Simulation summary

[HSE06] Sr₂CuO₂Br₂ (space group I4/mmm): local spin moment on Cu = 0.67 μB
[optB88-vdW] calcite-type CoCO₃: cell volume per atom = 9.3 A^3/atom; vs observed: volume = 9.37 Å³/atom (diffraction)
[PBE+D3] MgNb₂O₆ (space group Pbcn): a-axis length = 14.228 Å, unit-cell parameter b = 5.733 Å, lattice constant c = 5.035 Å; vs observed: a = 14.188, b = 5.7, c = 5.033 Å (diffraction, on the paper's own axes)
[r2SCAN+D4] Ba₃ThSe₇ (space group Imm2): E_form = -1.92 eV per atom
[revPBE] SmScO3 (space group Pnma): E_form = -3.32 eV per atom
[LAK] GdRh₂Si₂ (space group I4/mmm) (remark: in its own antiferromagnetic order): net magnetic moment μ = 0.00 Bohr magnetons per atom
[HSE06+D3] orthorhombic CuFe₂S₃ (remark: D3 may have made this false): polycrystalline shear modulus G = 22.5 GPa, aggregate Young's modulus = 61.0 GPa, orientation-averaged Poisson's ratio = 0.354, elastic stiffness coefficient c11 = 103 GPa, elastic stiffness coefficient c12 = 47.1 GPa, elastic stiffness coefficient c13 = 49.5 GPa
[OFR2] Ta₄AlC₃ (space group P6₃/mmc): E_form = -0.64 eV per atom
[PBEsol] pyrite-type NiS2 (space group Pa-3) (remark: in its own antiferromagnetic order): net magnetic moment μ = 0.00 Bohr magnetons per atom
[SCAN, Reuss's bound, as under hydrostatic pressure] Ca₂N (space group R3̄m): bulk modulus B = 34 GPa; vs observed: bulk modulus = 48.9 GPa (powder, synchrotron XRD in a diamond anvil cell without pressure medium)
[r²SCAN] AuCu3-type YbIn₃: speed of sound for longitudinal waves = 3.28 km/s, transverse sound velocity vt = 1.93 km/s, Debye temperature = 220 K
[G0W0@HSE06] zinc-blende GaP (space group F-43m), on the r2SCAN structure: calculated minimum direct energy gap = 3.06 eV; vs observed: smallest direct gap = 2.74 eV (approximate)
[revPBE] LaNiO₂ (space group P4/mmm): elastic stiffness coefficient c33 = 229 GPa, elastic stiffness coefficient c44 = 34.5 GPa, elastic stiffness coefficient c66 = 75.2 GPa
[r2SCAN+D4] GdFe3(BO3)4 (space group R32): local spin moment on Gd = 6.90 μB, local spin moment on Fe = 3.94 μB
[MS2] scheelite SrWO₄ (space group I4₁/a): calculated minimum direct energy gap = 4.76 eV
[optB88-vdW] ZrSiS (space group P4/nmm): polycrystalline shear modulus G = 89.4 GPa, aggregate Young's modulus = 218 GPa, orientation-averaged Poisson's ratio = 0.218, elastic stiffness coefficient c11 = 253 GPa, elastic stiffness coefficient c12 = 69.2 GPa, elastic stiffness coefficient c13 = 77.3 GPa
[r²SCAN] BaEu₂ZnO₅ (space group Pnma): local spin moment on Eu = 5.98 μB
[r2SCAN with spin-orbit coupling] YCd₄O(BO₃)₃ (space group Cm), structure relaxed at the r²SCAN level: calculated band gap = 2.66 eV
[PBE] rock-salt NaF (space group Fm3̄m): ε_inf = 1.86; vs observed: electronic permittivity = 1.74
[BLYP] tetradymite-type Sb₂Te₂Se (space group R3̄m) (remark: it relaxed far from the starting structure): a-axis length = 4.359 Å, lattice constant c = 49.791 Å; vs observed: a = 4.178, c = 29.896 Å (rhombohedral tetradymite, 300 K, hexagonal setting, powder XRD)
[PBE+D3] tetragonal spinel LiZnNbO₄: E_form = -2.27 eV per atom
[HSE06+D3] Te-I: a-axis length = 4.311 Å, lattice constant c = 5.896 Å; vs observed: a = 4.45, c = 5.92 Å (hexagonal)
[vdW-DF2] pyrite-type SiP₂: cell volume per atom = 17.3 A^3/atom; vs observed: volume = 15.28 Å³/atom (diffraction)
[vdW-DF-cx] elpasolite Cs₂AgBiCl₆: cell volume per atom = 30.8 A^3/atom; vs observed: volume = 31.43 Å³/atom (293 K, diffraction)